GGA-PBEsol predicts that Cs2TaSBr5 (space group I4mm) has a static dielectric constant of 7.4.

r²SCAN predicts that TiReSi (space group P6̄2m) has a density of states within about 0.2 eV of the Fermi level of 0.238 states/eV per atom.

r²SCAN predicts that Al2NP (space group P3m1) (+0.5% biaxial strain in the (0001) plane) has a lattice constant a of 3.499 Å, a lattice constant c of 11.37 Å, a density of 2.726 g/cm³, a mean distance to the nearest neighbour of 2.040 Å, a shortest distance from Al to its first shell of neighbours of 1.863 Å and a longest distance from Al to its first shell of neighbours of 2.361 Å.

HSE predicts that Mg₂PbI₆ (space group C2/m) (remark: doubtful: it includes the strain energy of another functional's geometry) has a formation energy of -1.11 eV per atom.

sX-LDA gives GeSbSe₃ (space group R3̄) (uniaxially strained by +1% along [11̄00], zero transverse strain) a theoretical smallest direct gap of 0.360 eV.

r²SCAN+D3(BJ)-ATM gives Hf3ZrO8 (space group P1) a hole mass (harmonic mean over directions) of 1.922 m_e.

MACE-MPA-0+D3(BJ) (machine-learned potential) predicts that Sr₂AlTaO₆ (strontium aluminum tantalate) (space group R3̄) has a volume of 11.9 Å³ per atom.

SevenNet-l3i5 (machine-learned potential) gives MnAl₂S₂Se₂ (space group P1) a volume of 23.8 Å³ per atom.

PET-OMat-S (machine-learned potential) predicts that MoFeCoPb (space group F4̄3m) (keeping the CrFeCoPb lattice) has a lowest optical phonon at the zone centre (negative if imaginary) of 126.5 cm⁻¹.

HSE gives Co₃Ag₂Cu₃ (space group P3m1) a theoretical band gap of 0.00 eV.

LDA predicts that LaScO₂Te (space group I4mm) (remark: without LO-TO splitting) has a highest zone-center phonon of 486 cm⁻¹.

r²SCAN predicts that GaAsO₄ (gallium(III) arsenate) (space group Cmmm) (remark: doubtful: two programs disagree under PBEsol) has a theoretical band gap of 1.47 eV.

r²SCAN predicts that RbCdBiI6 (space group P312) (at 1.5 GPa) has a mean electronic relative permittivity of 4.498, a long-wavelength refractive index (mean over directions) of 2.121 and a birefringence (extraordinary less ordinary index) of -0.177.

MACE-MPA-0 (machine-learned potential) gives MgV2O6 (space group C2/m) (-3.6% uniaxial strain along [100]) (remark: doubtful: a label or description may not fit the structure that was computed) an energy relative to the unstrained cell of 2.107 meV/atom and a uniaxial stress, positive in tension of -1.329 GPa.

PET-OMAD-S (machine-learned potential) predicts that CsH (caesium hydride) (space group P6₃/mmc) has a volume of 29.3 Å³ per atom. As measured, CsH (Fm-3m) has a volume of 32.40 Å³/atom (diffraction).

r²SCAN predicts that MgCd2ZnSSe3 (space group Pm) has a volume of 25.7 Å³ per atom.

r²SCAN predicts that Tl₂CdZnF₆ (space group P4/mmm) (+1.2% (001) biaxial strain) (remark: without LO-TO splitting) has a highest zone-center phonon of 477 cm⁻¹.

M06-SX gives Si₂Sb₂TeSe₅ (space group P1) (under 1 GPa pressure) a theoretical smallest direct gap of 1.164 eV.

r²SCAN gives Sr2SnO4 (space group Pbam) a highest zone-centre vibration of the computed cell of 603.6 cm⁻¹.

AM05 predicts that Cs₃As (tricesium arsenide) (space group Fm3̄m) has a theoretical smallest direct gap of 1.142 eV.

r²SCAN gives Sn2GeSi5 (space group Pmm2) a formation energy of 0.09 eV per atom.

rVV10 predicts that alpha-diarsenic triselenide (+2.25% (010) biaxial strain) has a theoretical band gap of 1.05 eV. Experiment gives unstrained As2Se3 (P21/c) a band gap of 1.99 eV (single crystal, 10 K, electroabsorption).

GGA-PBEsol gives RhIr₂Al₄ (space group R3̄m) a lowest optical phonon at the zone centre (negative if imaginary) of 90.37 cm⁻¹, a resistivity from phonons at 300 K (in the basal plane) of 10.77 μΩ cm, a resistivity from phonons at 300 K (along c) of 21.16 μΩ cm, an electron-phonon coupling constant λ of 0.382 and an electrons' mean free path at 300 K of 10.07 nm.

PET-OMat-S (machine-learned potential) predicts that LuIrSi3 (space group I4mm) has a volume of 16.8 Å³ per atom.